## ordered Sc0.5Ga0.5N [Cm], uniaxial ε_[010] = +2%, ε_⊥ = 0
GGA-PBEsol results
frequency of the lowest Γ-point optical mode (negative values denote imaginary frequencies): 129.9 1/cm

## antimony(V) sulfide (Sb2S5) [C2/c]
GGA-PBEsol results
formation energy from the elements: 0.07 eV atom⁻¹

## CdZn5STe4Se [Cm]
HSE06 results
cell volume per atom: 27.3 A^3/atom

## TaWMo2As4 [Pmm2]
MS-PBEl results
density of states within about 0.2 eV of the Fermi energy: 0.500 states/eV per atom

## η-AuSn4 [Ccce], -1.6% biaxial strain in the (010) plane
HSE06 results
calculated band gap: 0.00 eV

## Y4Sb3As [Pm-3m]
r²SCAN results
bulk modulus B_0: 67 GPa

## GaAsSe4 [P-42c]
r²SCAN results
remark: doubtful: it includes the strain energy of another functional's geometry
formation energy from the elements: -0.29 eV atom⁻¹

## LiYAuGa [F-43m]
r²SCAN results
cell volume per atom: 18.2 A^3/atom

## V2MoCr [Cmmm]
HISS results
remark: doubtful: it relaxed to a cell whose proportions differ from the given one's by over 8%
cell volume per atom: 12.9 A^3/atom

## FrNaCuPo2 [I-4m2]
HSE06 results
density of states within about 0.2 eV of the Fermi energy: 0.445 states/eV per atom

## titanium arsenide (TiAs) [P-6m2], (0001) plane strained biaxially by -3%
AM05 results
cell volume per atom: 16.4 A^3/atom

## LaZrAg2Sb2 [P-3m1]
GGA-PBEsol results
density of states within about 0.2 eV of the Fermi energy: 0.488 states/eV per atom
Voigt–Reuss–Hill shear modulus: 32.38 GPa
Hill-averaged Young's modulus: 86.30 GPa
elastic constant C11: 145.7 GPa
elastic constant C12: 62.24 GPa
elastic constant C13: 76.17 GPa

## Pd2Au2Zn [I4/mmm]
HSE06 results
calculated band gap: 0.00 eV

## Ga2SeTe2 [Cc], (010) plane strained biaxially by -1.5%
GGA-PBEsol results
remark: doubtful
static dielectric constant ε_0: 13.9

## BaPtIn3 [I4mm]
GGA-PBEsol results
frequency of the lowest Γ-point optical mode (negative values denote imaginary frequencies): 47.11 1/cm

## beta-Ge3N4 [P63/m]
GGA-PBEsol results
static dielectric constant ε_0: 10.2
experimental value: Ge3N4 (phase not stated): static permittivity = 6.5 (film)

## MgPb2Sn2Se5 [R3m]
r²SCAN results
formation energy from the elements: -0.69 eV atom⁻¹

## BaSrCdF6 [Imm2]
HSE06 results
calculated minimum vertical band gap: 6.968 eV

## thallium(I) hexafluorophosphate (TlPF6) [R-3m]
HSE06+BSE results
binding energy of the lowest Q = 0 exciton: 1.461 eV
E_X (lowest bright state): 6.115 eV
RI at 589 nm (incl. excitons): 1.653

## Na3MnH6 [R-3], (11-20) plane strained biaxially by -1.2%
HSE06 results
net magnetic moment μ: 0.20 μB/atom

## BaPbZnO2Br2 [Cm]
r2SCAN+rVV10 results
conduction-band effective mass: 0.88 m_e

## Cd3Mg3Se5Te [P3m1]
GGA-PBEsol results
conduction-band effective mass: 0.12 m_e

## indium tantalate (InTaO4) [C2/m], [010] axis strained uniaxially by +1.5%
LDA results
calculated minimum vertical band gap: 4.076 eV

## NaGaSe2 [I-42d]
HSE06 results
calculated band gap: 2.85 eV

## RbK3Ag4Se4 [I4mm]
r²SCAN results
formation energy from the elements: -0.79 eV atom⁻¹

## CaAuGe [P-6m2]
PET-OMat-S (machine-learned potential) results
cell volume per atom: 21.5 A^3/atom
experimental value: CaAuGe (Pnma): volume = 20.76 Å³/atom (diffraction)

## AuBiO4 [I-4]
MACE-MPA-0 (machine-learned potential) results
remark: doubtful: it relaxed to a cell whose proportions differ from the given one's by over 8%
Voigt–Reuss–Hill shear modulus: 10.27 GPa
Hill-averaged Young's modulus: 27.45 GPa
elastic constant C11: 64.42 GPa
elastic constant C12: 0.21 GPa
elastic constant C13: 14.88 GPa
elastic constant C33: 63.84 GPa

## AlVGe [P4/nmm]
BLYP results
cell volume per atom: 16.6 A^3/atom

## ordered In0.25Ga0.5Al0.25As0.25Sb0.75 [Cm]
PET-OMAD-S+D3(BJ) (machine-learned potential) results
aggregate compressional wave velocity V_P: 4.072 km/s
speed of sound (shear waves, polycrystal): 2.188 km/s
Debye temperature derived from elastic moduli: 240.8 K

## AuPd2Sn [I-4m2]
LDA results
cell volume per atom: 16.1 A^3/atom

## TaNbZn [P4/nmm]
PET-MAD-S 1.6 (machine-learned potential) results
remark: doubtful: the cell is unstable against strain in DFT
elastic constant C44: 16.52 GPa
Poisson's ratio ν_H in the Hill approximation: 0.415
aggregate compressional wave velocity V_P: 3.757 km/s
speed of sound (shear waves, polycrystal): 1.432 km/s
Debye temperature derived from elastic moduli: 188.0 K

## Sc3Sn [P63/mmc]
r²SCAN results
remark: without LO-TO splitting
highest Γ-point phonon frequency: 252 1/cm